## SnTe₃ (space group P4/mmm)
LDA results
remark: doubtful: the k-mesh, or the interpolation on it, may be too coarse
density of states within about 0.2 eV of the Fermi energy: 0.485 states/eV per atom
average Fermi velocity: 9.980 10⁵ m/s

## PbF₂ (space group P4₂/mnm)
r²SCAN results
calculated density: 6.647 g/cc
average nearest-neighbor distance: 2.439 Å
lattice constant a: 5.573 Å
length of lattice vector c: 3.945 Å
min. NN distance for Pb: 2.439 Å
measured: PbF2 (phase not stated): density 8.44 g/cm³ (298 K)

## BaSr₂La₄O₉ (space group R3)
r²SCAN results
calculated E_g: 3.54 eV

## ordered NaIn₀.₅Ga₀.₅Se₂ (space group I-4), pressurized to 1.5 GPa
SCAN results
calculated E_g: 2.09 eV

## PdRh₂Al₃ (space group P-3m1)
LDA results
mean atomic volume: 13.2 Å^3/atom

## WSi₂C₃ (space group Imm2), ε_[001] = -0.75%, uniaxial
PBEsol results
lowest optical phonon frequency at Γ (imaginary shown as negative): 168.2 cm^-1

## SrMgS₂ (space group P4/mmm)
PET-OMAD-S (machine-learned potential) results
elastic constant C44: 29.66 GPa
Poisson's ratio (Hill): 0.239
isotropic aggregate V_P: 5.859 km s⁻¹
polycrystalline shear wave velocity: 3.430 km s⁻¹
elastic-constant Debye temperature T_D: 400.2 K

## KCdSbI5Br (space group P1)
PET-MAD-S 1.6+D3(BJ) (machine-learned potential) results
lowest optical phonon frequency at Γ (imaginary shown as negative): 21.24 cm^-1

## In₅AlN₆ (space group P-4m2)
HSE06 results
calculated E_g: 0.96 eV

## Sn₆Se₂Te₃S (space group C2)
PET-MAD-S 1.6 (machine-learned potential) results
E_form: -0.33 eV per atom

## AlBiSe2 (space group C2/c)
SCAN+rVV10 results
remark: doubtful: it includes the strain energy of another functional's geometry
E_form: -0.63 eV per atom

## ordered Cd₀.₇₅Hg₀.₂₅Se (space group P-43m)
GAM results
mean atomic volume: 31.8 Å^3/atom

## SrBrI (space group P4/nmm)
PBEsol results
mean atomic volume: 33.3 Å^3/atom

## Sr₂AgO₂Br (space group R-3m)
GW (G0W0@r²SCAN) results
calculated E_g: 4.53 eV

## ordered InTe₀.₅Se₀.₅ (space group Cm), ε_[010] = +3%, uniaxial
HSE06+D3 results
remark: without LO-TO splitting
highest Γ-point phonon frequency: 211 cm^-1

## IrRhZnAl (space group F-43m), ε_biax = -2.4% in the (110) plane
LDA (VWN) results
density of states within about 0.2 eV of the Fermi energy: 0.247 states/eV per atom
average Fermi velocity: 9.125 10⁵ m/s

## β-HgS, ε_biax = +1% in the (001) plane
r²SCAN results
remark: without LO-TO splitting
highest Γ-point phonon frequency: 159 cm^-1
measured: HgS (F-43m): highest zone-centre phonon 177 cm⁻¹ (film, optical spectra)

## AgNi₂InSb (space group P3m1)
PET-OMat-S (machine-learned potential) results
E_form: -0.10 eV per atom

## Ti₃TeSe (space group Cmcm)
HSE06+D3(BJ) results
density of states within about 0.4 eV of the Fermi energy: 0.410 states/eV per atom
modulus of rigidity (Hill average): 55.95 GPa
Hill-averaged Young's modulus: 134.6 GPa
highest Gamma-point phonon wavenumber of the calculated cell: 339.5 cm^-1
E_mix (ref. Ti₃Te₂ and Ti₃Se₂, both I4/mmm): 19.58 meV/atom
Poisson's ratio (Hill): 0.203

## Ti₃MoCu₂ (space group P-3m1)
HSE06 results
remark: doubtful: it includes the strain energy of another functional's geometry
E_form: -0.01 eV per atom

## ordered CaSe₀.₈Te₀.₂ (space group I4/m), ε_biax = -3% in the (001) plane
r²SCAN+D3(BJ)-ATM results
ε(0): 10.9

## TaSbO (space group P2₁/c)
r²SCAN results
E_form: -1.08 eV per atom

## ordered WS₁.₅Te₀.₅ (space group P3m1), ε_[11-20] = -2%, uniaxial
r²SCAN+D3(BJ) results
remark: without LO-TO splitting
highest Γ-point phonon frequency: 432 cm^-1

## NiPtCuAl (space group Pmmm)
HSE06 results
K_0: 192 GPa